Task: estimate the HLE17 result for the (001) surface of ZrTaC2 in P4/nmm (9.1 Å film).
Answer: mean density of states in a window of roughly ±0.2 eV centred on EF 0.295 states/eV per atom

Task: estimate the TM result for Mg₄Pt₂Ag in R3̄m.
Answer: mean density of states in a window of roughly ±0.2 eV centred on EF 0.361 states/eV per atom

Task: estimate the PET-OMat-S (machine-learned potential) result for Mn₂Co₃PtNi₂ in Cmmm.
Answer: V/N 12 A^3/atom

Q: What does DD-PBE0 give for Ag substituting for In (site 1 of 2) in epsilon-InSe in P-6m2 (1 in 16) (remark: doubtful)?
A: The calculated largest eigenvalue gap in the neighborhood of the Fermi level is 0.457 eV.
As measured, undoped InSe (P-6m2) has a band gap of 1.31 eV (4 K, near-band-edge photoluminescence peak).